Computed values

[GGA-PBEsol] Au4Pd2Ca (space group I4/mmm, no. 139): bulk modulus = 136 GPa
[r2SCAN meta-GGA] GaMn4Hf5 (space group P4/mmm, no. 123): density of states within about 0.2 eV of the Fermi level = 1.139 states/eV per atom, spin polarisation near the Fermi level = -59.20 %, largest spin moment on one atom = 3.282 μB
[LDA+U] CuNi3O (space group Pm-3m, no. 221), Ag_Cu defect, 1 of 8 replaced: density of states within about 0.4 eV of the Fermi level = 0.549 states/eV per atom
[GGA-PBEsol] CrPd3Cu3 (space group P63/m), (0001) surface, 6.6 Å film (remark: not the ground state): mean distance to the nearest neighbour = 2.546 Å, distance between the film's outermost nuclei = 4.403 Å, shortest distance between two atoms = 2.536 Å
[TPSSh] MoWS2Se2 (space group Pmn21, no. 31): computed widest gap near the Fermi level = 1.438 eV, computed gap between filled and empty levels = 1.438 eV [measured: MoWS2Se2 (alloy, P63/mmc): optical gap 1.74 eV (nanostructure, UV-Vis absorbance)]
[HISS] Ag8Y3(110) (space group C2/m, no. 12), d_slab = 7.6 Å (remark: doubtful: the cells may differ in a second way, such as a distortion that only some of them made, so their differences needn't come from the stated change): density of states within about 0.2 eV of the Fermi level = 0.480 states/eV per atom
[r2SCAN meta-GGA] Cu2Pd9Mg (space group P4/mmm, no. 123), Ag_Cu defect, 1 of 8 replaced: lattice constant a = 3.878 Å, lattice constant c = 11.63 Å, mean distance from the doped site to its 12 nearest neighbours = 2.774 Å, change in volume per atom = 0.769 %
[r2SCAN meta-GGA] CuIr2La2 (space group C2/m, no. 12): density of states within about 0.4 eV of the Fermi level = 0.568 states/eV per atom
[GGA-PBEsol] NiCo3Ru2(11-20) (space group P3m1, no. 156), d_slab = 3.9 Å: net moment = 1.0 μB per atom
[AM05] Al7GaAs8 (space group Amm2, no. 38): computed widest gap near the Fermi level = 1.476 eV, computed gap between filled and empty levels = 1.476 eV
[DFT-LDA] AlIn4P2As3 (space group Cm, no. 8), V_In^{0} defect (site 1 of 4), pure-element reservoirs, 30-atom supercell (remark: doubtful: it includes the strain energy of another functional's geometry): defect formation energy = 4.3 eV
[GGA-PBEsol] CaBaGeS4 (space group P21/m, no. 11), Br_S defect (site 1 of 3), 1 of 16 replaced (remark: doubtful): computed widest gap near the Fermi level = 0.877 eV
[GGA-PBEsol] GaCuNiRh(110) (space group F-43m, no. 216), d_slab = 4.1 Å: density of states within about 0.2 eV of the Fermi level = 1.026 states/eV per atom
[DFT-LDA] SnNi (space group P63/mmc, no. 194) (remark: doubtful: it includes the strain energy of another functional's geometry): energy of formation = -0.3 eV per atom [measured: SnNi (phase not stated): formation enthalpy -62.7 kJ/mol (298 K)]
[GGA-PBEsol] Sr2ScO3F (space group P4/nmm): elastic constant C13 = 68.38 GPa, elastic constant C33 = 173.5 GPa, elastic constant C44 = 38.58 GPa, Poisson's ratio (Hill average) = 0.300, longitudinal speed of sound in a polycrystal = 6.025 km/s, transverse speed of sound in a polycrystal = 3.223 km/s
[rMGGAC] alpha-CaB2H8 (space group Fddd, no. 70), V_H^{0} defect (site 1 of 2), 44-site supercell: net spin moment of the cell = 1 μB, largest spin moment on one atom = 0.348 μB
[optB88-vdW] In5Ir (space group I4/mcm, no. 140) (remark: doubtful: it includes the strain energy of another functional's geometry): energy of formation = 0.0 eV per atom
[HSE06 hybrid DFT] Pd6Ca2Sb(100) (space group C2/m, no. 12), d_slab = 9.5 Å: work function = 3.8 eV
[r2SCAN meta-GGA] Al2InP2As(10-10) (space group P63mc, no. 186), d_slab = 6.9 Å: surface energy = 0.7 J/m²
[r2SCAN meta-GGA] Cu2RhTi (space group I4/mmm, no. 139), Sc_Ti defect, 1 of 9 replaced: density of states within about 0.4 eV of the Fermi level = 0.368 states/eV per atom
[PET-OMAD-S+D3(BJ) (machine-learned potential)] ScKSeTe(11-20) (space group R3m, no. 160), d_slab = 6.1 Å: surface energy = 0.8 J/m²
[r2SCAN meta-GGA] ZnCd2SeTe2 (space group P3m1, no. 156), Br_Se defect (next to 3 Cd and 1 Zn), 1 of 6 replaced: lattice constant a = 4.460 Å, lattice constant c = 21.82 Å, mean distance from the doped site to its 4 nearest neighbours = 2.882 Å, change in volume per atom = 1.597 %
[GGA-PBEsol] Al4Cu5Ni (space group Cm, no. 8): energy of formation = -0.2 eV per atom
[AM05] GaZnTiHf (space group I-4m2, no. 119), V_Hf^{0} defect, 32-site supercell: density of states within about 0.4 eV of the Fermi level = 0.792 states/eV per atom